DFT results

## monoclinic NbTaC2 in P2/m, P2/m ordered phase
r2SCAN meta-GGA results
lattice constant a: 5.491 Å
lattice constant b: 3.161 Å
lattice constant c: 7.745 Å
density: 11.04 g/cm³
mean distance to the nearest neighbour: 2.226 Å
β of the conventional cell: 90.02 °

## tetragonal CdAg4La5 in P4/mmm
DFT (PBEsol) results
volume: 26.9 Å³/atom

## tetragonal Pt6CoMo in P4/mmm
MACE-MPA-0 (machine-learned potential) results
remark: not the ground state
energy of formation: -0.15 eV/atom

## tetragonal Pb4CdS3Se2 in I4/mmm
r2SCAN meta-GGA results
calculated smallest direct gap: 1.157 eV

## tetragonal Ga3ZnIr4Ca2 in P-4m2
r2SCAN+rVV10 results
density of states within about 0.2 eV of the Fermi level: 0.321 states/eV per atom

## NbMoRuIr5 in Pmm2
PET-OMAD-S (machine-learned potential) results
remark: without LO-TO splitting
top optical phonon: 241 cm-1

## cubic PdMg2 in Fm-3m
DFT-LDA results
lowest optical phonon at the zone centre (negative if imaginary): 194.9 cm⁻¹

## cubic Sc4C3 in I-43d
HSE06 hybrid DFT results
calculated smallest direct gap: 1.037 eV

## monoclinic CF2OS in P2_1/c, (010) in-plane biaxial strain of -0.75%
rVV10 results
energy relative to the unstrained cell: 0.141 meV/atom
mean in-plane stress, positive in tension: -0.198 GPa

## Ba2Ag2ZnO2Se2 in I4/mmm
DFT (PBEsol) results
lowest optical phonon at the zone centre (negative if imaginary): 53.92 cm⁻¹

## rhombohedral GaCuSi2O6 in R3
GLLB-SC results
remark: doubtful
hole mass (harmonic mean over directions): 4.366 m_e

## cubic Cu4AuEr in F-43m
HSE06 hybrid DFT results
net moment: 0.55 μB/atom

## tetragonal Hg2Ba2AsSbF2 in P4mm
PET-MAD-S 1.6 (machine-learned potential) results
remark: without LO-TO splitting
top optical phonon: 224 cm-1

## InGeS3 in P-31m
rev-vdW-DF2 results
hole mass (harmonic mean over directions): 1.088 m_e
shear modulus (Hill average): 18.06 GPa
Young's modulus (Hill average): 45.84 GPa
elastic constant C11: 109.9 GPa
elastic constant C12: 34.25 GPa

## rhombohedral Au2SbSe in R-3m
PET-MAD-S 1.6 (machine-learned potential) results
shear modulus (Hill average): 17.49 GPa
Young's modulus (Hill average): 49.27 GPa
elastic constant C11: 112.9 GPa
elastic constant C12: 68.42 GPa
elastic constant C13: 84.77 GPa
elastic constant C33: 108.8 GPa

## cubic BaTiO3 in Pm-3m, at 8 GPa
rigid-ion Morse (force field) results
volume: 12.3 Å³/atom
experimental value: BaTiO3 (Pm-3m) at ambient pressure: volume 12.86 Å³/atom (diffraction)